First-principles data

monoclinic LaLuY2O6(010) surface in Cm, No. 8, 3.6-Å-thick slab | GGA-PBEsol | calculated band gap: 2.73 eV
GaAlN2 in P3m1, (11-20) surface, 4.7 Å film | LDA | ionization potential: 5.76 eV
VO2, (100) film, about 11 Å thick | GGA-PBEsol | net moment: 0.33 μB per atom
zinc-blende AlAs in F-43m, (110) surface, 16.1 Å film | revPBE+D3(BJ) | ionization potential: 5.27 eV [experiment: AlAs (F-43m): ionisation energy 6 eV]
zinc-blende GaSb | GGA-PBEsol | lattice constant a: 6.112 Å | density: 5.570 g/cm³ | mean distance to the nearest neighbour: 2.647 Å | shortest distance between two atoms: 2.647 Å [experiment: a = 6.1 Å (300 K), density 5.619 g/cm³ (sphalerite)]
cubic Au(111) surface in Fm-3m, No. 225, 7.1-Å-thick slab | GGA-PBEsol | work function: 5.26 eV [experiment: work function 5.31 eV ((111) face)]
trigonal In4TeSe2S in P3m1, No. 156, neutral In vacancy (site 2 of 4), supercell size: 32 atoms | PBE+D3(BJ) | mean outward shift of the defect site's first shell of neighbours: 0.238 Å | largest shift of a host atom: 1.303 Å
B3N2As in C2/m, (100) surface, 16.2 Å film | GGA-PBE | mean distance to the nearest neighbour: 1.588 Å | distance between the film's outermost nuclei: 14.36 Å | shortest distance between two atoms: 1.439 Å